Formula	Symmetry	Case	Functional	Remark	Result	lab value
ScNiCu3Ag	R3m	-	PET-OMat	-	thermal pressure coefficient at room temperature from a machine-learning potential 5.48 MPa/K	-
KZrS2	P63/mmc	-	r2SCAN, from the Fermi surface	-	average plasma frequency 3.62 eV	-
YCu2In	P6_3/mmc	compare: mixture	GGA-PBEsol	-	PBEsol equilibrium volume 18.06 A^3/atom; formation energy calculated with the PBEsol functional -0.344 eV per atom	YCu2In (Fm-3m): volume 17.98 Å³/atom (diffraction)
Na2CdSiO4	Pmn21	-	r²SCAN	-	maximum electromechanical coupling coefficient k_t² 10.1 %; highest longitudinal piezoelectric charge constant 12.5 pC/N; maximum longitudinal piezoelectric stress coefficient 0.84 C/m²; largest thin-film transverse piezoelectric coefficient e31,f 0.87 C/m²; maximum piezoelectric voltage constant g33 179.9 mV m/N; maximum energy harvesting figure of merit e31,f²/ε 12.8 GPa	-
K3Sc2V3O12	C2/c	-	HSE	-	calculated band-gap energy 4.84 eV	-
KGaAsH	P3m1	-	at 0 K, r2SCAN	-	maximum clamped Pockels coefficient r^S 2.20 pm/V; max. n³r^S 48.0 pm/V; maximum clamped electro-optic figure of merit n³r/ε (ε along the field) 5.03 pm/V	-
HgWO4	C2/c	-	r2SCAN with independent particles and HSE06's gap, where absorption reaches 1 per μm	by direct transitions alone, 0.40 eV above the indirect gap	photon energy at which the absorption coefficient reaches 1 μm⁻¹ 4.14 eV	-
LiCuTeBr6	R3	-	r2SCAN+D4	-	m*e along the lightest axis 3.22 m₀; electron effective mass in the heaviest direction 3.24 m₀; DOS effective mass of electrons mde 6.29 m₀; energy separation to the next conduction band at the CBM 0.18 eV; closest approach in energy of the next band to the lowest conduction band in the vicinity of the CBM 0.05 eV; smallest principal effective mass of holes 3.44 m₀	-
BeNH	P4/nmm	-	HSE	-	calculated band-gap energy 4.87 eV	-
MgSc2Te4	R-3m	-	r2SCAN+rVV10	-	magnetization M 0.00 Bohr magnetons per atom	-
LuSc2Te3	P6_3/mmc	-	r2SCAN, for the best-conducting or the mean polarisation	-	first plasmon energy Ep (best-conducting or mean polarisation) 16.86 eV	-
Ba2YPaO6	Fm-3m	-	r2SCAN, of the electrons alone, at long wavelengths	-	refractive index 2.010; birefringence Δn 0.000	-
CsWO2(AsO4)	Fddd	-	r²SCAN	-	bulk modulus B 48 GPa; elastic shear modulus 26 GPa; E 66 GPa	-
VMoH4	P4/mmm	NSP calculation	r²SCAN	-	density 6.31 g/cm³; cohesive energy 3.35 eV per atom; electronic DOS g(EF) 0.546 per eV per atom	-
ScCrC2	P63/mmc	compare: elements	GGA-PBEsol	-	PBEsol equilibrium volume 10.02 A^3/atom; formation energy calculated with the PBEsol functional -0.439 eV per atom; PBEsol max. site moment 0.00 Bohr magnetons	-
Sc2OsZn	Fm-3m	-	phonons alone in PBEsol, at 300 K	-	300 K mean free path of conduction electrons 8.7 nm	-
BiO(IO3)	Pca2_1	-	HSE	-	calculated band-gap energy 3.60 eV	optical gap 3.2 eV (powder, indirect, hydrothermal 24 h, 30 nm crystallites, diffuse reflectance Tauc plot)
BaSn2Te2S	Pmn2_1	-	r²SCAN	-	density 5.53 g/cm³; cohesive energy 3.63 eV per atom	-
Tl2MnTcCl6	C2/m	-	r2SCAN+rVV10, averaged at 300 K	-	average hole effective mass 3.94 m₀	-
Mg3Rh4As	Im-3m	-	r²SCAN	-	r2SCAN full-QHA average linear CTE at room temperature 14.6 ×10⁻⁶ K⁻¹; r²SCAN percentage of the remaining modes' thermal expansion offset at room temperature by modes that stiffen with increasing volume 0.0 %	-
rock-salt CaTe	-	-	HSE	-	magnetization M 0.00 Bohr magnetons per atom	-
Ca3NiGa3Ge2	P-62m	-	GGA-PBE	-	cell volume per atom 20.2 A^3/atom	-
Y2PtAg	Pmc2_1	-	r²SCAN	-	formation enthalpy -0.84 eV per atom	-
LiGaGe2N4	I-4	-	r2SCAN+rVV10	-	¹⁴N NQR frequency ν_+ 2.353 MHz	-
Ti4O7	C2/m	-	r2SCAN+rVV10	the magnetic order is undecided	maximum magnetic moment on an individual atom 0.13 Bohr magnetons; saturation magnetisation μ_0M_s 0.04 T; absolute DOS spin polarization at EF 38 %; FM stabilisation energy against the most favourable competing order 2.6 meV per magnetic atom	-
RuIrInSn3	R3m	-	PBEsol with the coupling to phonons	-	Sommerfeld constant γ 18.54 mJ/(mol K²)	-
B2 ScMg	Pm-3m	-	GGA-PBEsol	-	density 2.54 g/cm³; electronic DOS g(EF) 1.29 per eV per atom	-
LaCBr	C2/m	-	r²SCAN	-	density 4.86 g/cm³; decomposition energy ΔEd (compound minus competing phases) 21 meV atom⁻¹; cohesive energy 5.62 eV per atom; electronic DOS g(EF) 0.38 per eV per atom	-
Cs2PoSe3	Cm	-	r2SCAN+rVV10	-	density 5.29 g/cm³; decomposition energy ΔEd (compound minus competing phases) 7 meV atom⁻¹; cohesive energy 2.88 eV per atom	-
NiCr2Se2S2	C2/m	-	r²SCAN	-	formation enthalpy -0.74 eV per atom	-
PdTeSe	P3m1	-	optB86b-vdW	-	formation enthalpy -0.32 eV per atom	-
orthorhombic LaGaO3	Pnma	-	HSE	-	magnetization M 0.00 Bohr magnetons per atom	-